AlGa3As3Sb (space group Pmm2, no. 25) by rSCAN (remark: doubtful: it includes the strain energy of another functional's geometry) => heat of formation -0.43 eV atom⁻¹
ordered PbS0.2Se0.8 (space group Immm, no. 71) by SevenNet-l3i5 (machine-learned potential) => frequency of the lowest Γ-point optical mode (negative values denote imaginary frequencies) -38.75 1/cm
ordered In1.5Ga0.5O3 (space group R3, no. 146), aluminum incorporated on the gallium sublattice, 1 in 4 by DFT (PBE) => length of lattice vector a 5.439 Å, unit-cell edge length c 14.40 Å, average bond length at the dopant site (6 nearest neighbors) 1.983 Å, relative change in volume per atom -0.887 %
CuTiO2 (space group R-3m, no. 166) by rev-vdW-DF2 => D(E) averaged from about 0.2 eV below to about 0.2 eV above EF 0.566 states/eV per atom, avg. Fermi velocity vF 2.990 10⁵ m/s
Pt2Mo-type VNi2 (space group Immm) by DFT (PBEsol) => length of lattice vector a 2.495 Å, unit-cell edge length b 3.521 Å, unit-cell edge length c 7.503 Å, ρ_calc 8.479 g/cm³, mean nearest-neighbor separation 2.487 Å, separation of the closest pair of atoms 2.485 Å; vs expt.: a = 2.559, b = 3.549, c = 7.641 Å (diffraction, on the paper's own axes)
NbWMo (space group Fmm2, no. 42), (100) surface, 6.4 Å film by DFT-LDA => E_vac − EF 3.58 eV
WMoGeSi3 (space group Pm, no. 6) by r2SCAN+rVV10 (remark: doubtful: it includes the strain energy of another functional's geometry) => heat of formation -0.30 eV atom⁻¹
GeBi2Sb2Te7 (space group P3m1, no. 156), neutral germanium antisite on the bismuth site (site 1 of 2), 36-atom cell, from the pure elements by PET-OMAD-S (machine-learned potential) (remark: doubtful: it includes the strain energy of another functional's geometry) => ΔEf 0.70 eV
Mg3ZnO4 (space group Pm-3m), Li substituting for Zn, 1 in 8 by r2SCAN+rVV10 (remark: doubtful) => net spin magnetisation per cell 0.259 Bohr magnetons, highest spin moment of any atom 0.010 Bohr magnetons
Sn3Si8Ge (space group P31m, no. 157) by MACE-MPA-0 (machine-learned potential) => heat of formation 0.12 eV atom⁻¹
ZrPtSi2 (space group Pmn21, no. 31) by DFT (PBEsol) => length of lattice vector a 4.070 Å, unit-cell edge length b 5.753 Å, unit-cell edge length c 5.292 Å, ρ_calc 9.177 g/cm³, mean nearest-neighbor separation 2.575 Å, separation of the closest pair of atoms 2.511 Å
Li2TaNbO6 (space group R3, no. 146), neutral vacancy on the niobium sublattice, 40-atom cell, from the pure elements by DFT (PBEsol) => ΔEf 16.74 eV